DFT results

Calculations on In3Ga2P5 [I-4m2] with GFN1-xTB (tight binding) yield an incompressibility of 72 GPa. Calculations on rock-salt AlN with RPBE yield an incompressibility of 243 GPa. Measurements on it find a bulk modulus of 295 GPa (powder, diamond anvil cell equation of state). With PET-OMat-S (machine-learned potential), we obtain for tetragonal HfCo$_2$Si (hafnium cobalt silicide) [P4/mmm, no. 123] an incompressibility of 182 GPa. Calculations on orthorhombic Sn$_3$SiGe$_2$C$_2$ [Cmm2, no. 35] with PET-OMat-S (machine-learned potential) yield an incompressibility of 71 GPa. Calculations on monoclinic Ta-W-Mo compound TaWMo$_3$ [Cm, no. 8] with PET-OMat-S (machine-learned potential) yield an incompressibility of 249 GPa. With MACE-MPA-0 (machine-learned potential), we obtain for orthorhombic Al$_4$SnSiO$_{10}$ [Amm2, no. 38] an incompressibility of 195 GPa. Calculations on Cd₁₀SeSTe₈ [Pm, no. 6] with PET-OMAD-S (machine-learned potential) yield an incompressibility of 42 GPa. Calculations on monoclinic Co-Ni-Al compound CoNiAl$_2$ [P2$_1$, no. 4] with MEAM (force field) yield an incompressibility of 142 GPa.